First-principles data

* Hf₂WS₃Se₃ (P3m1): rVV10 Voigt–Reuss–Hill shear modulus 26.58 GPa, polycrystalline Young's modulus (Hill) 65.35 GPa, elastic stiffness c11 124.5 GPa, elastic stiffness c12 26.53 GPa, elastic stiffness c13 13.35 GPa, elastic stiffness c33 48.17 GPa
* TaNbCo4Al6 (I4/mmm), +1% biaxial strain in the (100) plane: r2SCAN+SOC V/N 13.2 Å3/atom
* WSSe (P-6m2): LDA softest optical mode frequency at q = 0 (negative if unstable) 26.98 1/cm
* ordered Mg₀.₅Hg₀.₅Te (P3m1): PET-OMAD-S (machine-learned potential) formation energy -0.47 eV per atom
* CdAlPSe (R3m): r2SCAN me* 0.15 m_e
* lead(II,IV) oxide (Pbam), +1.5% (100) biaxial strain: HSE06 calculated minimum direct band gap 2.538 eV
* BaSrC₂O₆ (P2₁/m): r2SCAN me* 0.81 m_e
* strontium magnesium fluoride (I4₁/a): HSE06 V/N 14.4 Å3/atom [experimental value: SrMgF4 (P21): volume = 13.31 Å³/atom (298 K, diffraction)]
* KNa₂BiBr₆ (R3): PBEsol+D3(BJ) calculated band-gap energy 3.54 eV
* HfZr2S5Se (P3m1): mBEEF calculated band-gap energy 0.94 eV
* Au₂ZnSnS₃Se (P1): PBEsol (remark: doubtful) direction-averaged hole mass mh (harmonic mean) 0.942 m_e
* Pd₃MgCu₂ (P-3m1): r2SCAN+D3(BJ) formation energy -0.19 eV per atom
* SnWMoSe6 (Cm): r2SCAN+rVV10 (remark: doubtful: the gap is so narrow that the bands may be crossed or inverted) calculated minimum direct band gap 0.633 eV
* LiCuIn₂Te₂Se₂ (Fmm2): HSE06 V/N 28.4 Å3/atom
* HfPb₃O₈ (Immm): r2SCAN mean nearest-neighbour (NN) distance of hafnium for a coordination number of 6 2.095 angstrom
* Ti₆O (P-31m): HSE06 softest optical mode frequency at q = 0 (negative if unstable) 174.8 1/cm
* Ti₄NbCo (P4/mmm): MACE-MPA-0 (machine-learned potential) (remark: doubtful: it relaxed to a cell whose proportions differ from the given one's by over 8%) K0 144 GPa
* Pb₂MgSnTe₄ (P2/m): PET-OMAD-S (machine-learned potential) (remark: without LO-TO splitting) highest Γ-point phonon frequency 166 1/cm
* AgNi₂Cu₃ (P6/mmm): PET-OMat-S (machine-learned potential) softest optical mode frequency at q = 0 (negative if unstable) -78.90 1/cm
* InGa4PAs4 (R3m), at 3 GPa: HSE06 lattice parameter a 3.991 angstrom, unit-cell parameter c 49.13 angstrom, ρ 5.325 g cm⁻³, average nearest-neighbor distance 2.419 angstrom, shortest center-to-vertex distance in the In coordination polyhedron 2.531 angstrom, longest In bond length in the first coordination shell 2.597 angstrom
* LuHfGe₄ (Pm): PBEsol (remark: doubtful: it relaxed to a cell whose proportions differ from the given one's by over 8%) K0 101 GPa
* Sc₃AgIr₂ (P-3m1): WC calculated band-gap energy 0.00 eV
* scandium aluminate (P2₁/m), -1.5% (100) biaxial strain: LDA V/N 11.3 Å3/atom [experimental value: unstrained ScAlO3 (Pnma): volume = 9.30 Å³/atom (283 K, diffraction)]
* Ni₂GaSi (P6₃/mmc): PBEsol K0 176 GPa